{"formula": "AgLuTe2", "sg": "P-3m1, No. 164", "xc": "r2SCAN meta-GGA", "calculated band gap [eV]": 0.98}
{"formula": "scheelite-type CsTcO4", "sg": "I41/a", "xc": "HSE12s", "calculated band gap [eV]": 5.43}
{"formula": "RbO2", "case": "(100)-oriented slab, approximately 10 Å thick, with Ba on the outermost Rb sites", "xc": "PBEsol+D3(BJ)", "calculated band gap [eV]": 0.00}
{"formula": "CdSe", "case": "(10-10)-oriented slab, approximately 11 Å thick", "xc": "MS2", "calculated band gap [eV]": 1.45}
{"formula": "GaFeV", "case": "(110)-oriented slab, approximately 10 Å thick, with In on the outermost Ga sites", "xc": "PBEsol+DMFT", "calculated band gap [eV]": 0.00}
{"formula": "HfZrIrCo", "sg": "F-43m", "xc": "HSE06 hybrid DFT", "remark": "not the ground state", "calculated band gap [eV]": 0.00}
{"formula": "TaTi", "sg": "P4/nmm, No. 129", "case": "(100) surface plane, d_slab = 14.7 Å", "xc": "SG4", "calculated band gap [eV]": 0.00}
{"formula": "Ba2N", "sg": "R-3m", "case": "(11-20) surface, 3.9 Å film", "xc": "DFT-LDA", "calculated band gap [eV]": 0.00, "experiment": "bulk Ba2N (R-3m): band gap 0 eV (metallic, no gap)"}
{"formula": "Mg4Pt2PdIn", "sg": "C2/m", "xc": "DFT (PBEsol)", "calculated band gap [eV]": 0.00}
{"formula": "SnSrSeS", "sg": "Cm, No. 8", "xc": "HSE06 hybrid DFT", "calculated band gap [eV]": 0.72}
{"formula": "TiCdInCl6", "sg": "P312, No. 149", "case": "(11-20) surface plane, d_slab = 13.2 Å", "xc": "HSE06 hybrid DFT", "calculated band gap [eV]": 2.68}
{"formula": "TaIrNiZn", "sg": "I-4m2", "xc": "DFT (PBEsol)", "calculated band gap [eV]": 0.00}
{"formula": "ZnAuPdNi", "sg": "Pmmm, No. 47", "xc": "HSE06 hybrid DFT", "remark": "doubtful: the cell isn't fully relaxed", "calculated band gap [eV]": 0.00}
{"formula": "In2PdSc", "sg": "Cmcm, No. 63", "case": "(001) surface plane, d_slab = 3.6 Å", "xc": "HSE06 hybrid DFT", "calculated band gap [eV]": 0.00}
{"formula": "Y2Au2ZnHg2", "sg": "Cm", "xc": "DFT (PBEsol)", "calculated band gap [eV]": 0.00}
{"formula": "SnSO5", "sg": "C2/c, No. 15", "xc": "HSE06 hybrid DFT", "calculated band gap [eV]": 4.95}